Calculations on Pb3S2Se in Immm with rSCAN (remark: doubtful) yield an electron band mass of 0.16 m_e.

With PBEsol+SOC, we obtain for MgSc3Co2 in P4/mmm a DOS within ~0.4 eV of EF of 0.682 states/eV per atom, a maximum local spin moment of 0.631 Bohr magnetons and a magnitude of the largest atomic orbital magnetic moment of 0.035 Bohr magnetons.

Calculations on Ca2La4CoNi3 in Cm (-1% biaxial strain in the (001) plane) with DFT (r2SCAN) yield a cell volume per atom of 26.3 Å³/atom.

Calculations on Cd2Ge2AsP3 in C2 (uniaxial [100] strain of -2%) with SG4 yield a cell volume per atom of 22.5 Å³/atom.

With r²SCAN+rVV10, we obtain for RbIrSe2 in R-3m a cell volume per atom of 23.8 Å³/atom.

Calculations on CdGaSbSe in R3m with DFT (PBEsol) (remark: doubtful: the gap is so narrow that the bands may be crossed or inverted) yield a calculated band gap Eg of 0.11 eV.

With DFT (PBEsol), we obtain for KCu4S3 in P4/mmm an elastic constant C33 of 69.41 GPa, an elastic constant C44 of 19.56 GPa, a Poisson's ratio (Voigt–Reuss–Hill average) of 0.324, an isotropic aggregate VP of 4.135 km/s, a transverse elastic wave velocity in the polycrystal of 2.108 km/s and a Debye characteristic temperature from elastic data of 275.0 K.

With r²SCAN+SOC, we obtain for Sr2Mg2PdPtSi4 in C222 ((100) plane strained biaxially by +2.25%, remaining dimensions unchanged) a DOS within ~0.2 eV of EF of 0.317 states/eV per atom, an elastic strain energy of 12.29 meV/atom and a mean biaxial stress (tension positive) of 4.236 GPa.

Calculations on MgZn4Se2Te3 in I-4m2 (constrained to the MgCd4Se2Te3 lattice) with DFT (PBEsol) yield a calculated direct gap Eg,dir of 0.619 eV.

Calculations on GaAl4N5 in I-4 with DFT (PBEsol) yield a static relative permittivity of 8.8.

With hybrid DFT (HSE06), we obtain for CsCl-type ruthenium monoaluminide (+3% shear, axes [001] and [110]) (remark: without LO-TO splitting) a top zone-centre optical mode of 339 1/cm.

Calculations on alpha′-Ag3In in Pm-3m (uniaxial [111] strain of -1%) with DFT (r2SCAN) (remark: doubtful: the k-mesh, or the interpolation on it, may be too coarse) yield a lattice parameter along the a axis of 4.187 Å, a crystallographic density Dx of 9.919 g/cm^3, a mean distance to the closest neighbouring atom of 2.946 Å, a d_min(Ag–first shell) of 2.946 Å, a maximum first-shell bond length around silver of 2.975 Å and a mean lateral strain ε_lat of 0.448 %. Experiment gives unstrained Ag3In (Pm-3m) a = 4.144 Å (diffraction).

Calculations on In2GaN3 in P-3m1 (at 10 GPa) with DD-r²SCANH yield a calculated direct gap Eg,dir of 2.189 eV.

With hybrid DFT (HSE06), we obtain for MgAl2Se2S2 in P2 (remark: doubtful: it includes the strain energy of another functional's geometry) an excess enthalpy over a mechanical mixture of P-42m MgAl2Se4 and P-42m MgAl2S4 of 3.211 meV/atom.

With DFT (r2SCAN), we obtain for Mg4MnSe2Te3 in Imm2 (remark: not the ground state) a lowest q = 0 optical phonon frequency ν_opt (minus sign if imaginary) of 39.79 1/cm.

Calculations on Mg4CdZnO6 in P2/m with DFT (PBEsol) yield a lowest q = 0 optical phonon frequency ν_opt (minus sign if imaginary) of 110.4 1/cm, an average ε∞ of 3.999, a mean κ_lat (T = 300 K) of 4.795 W m-1 K-1, a directionally averaged lattice thermal conductivity at 300 K without isotope scattering of 4.861 W m-1 K-1 and a mean long-wavelength refractive index of 2.000.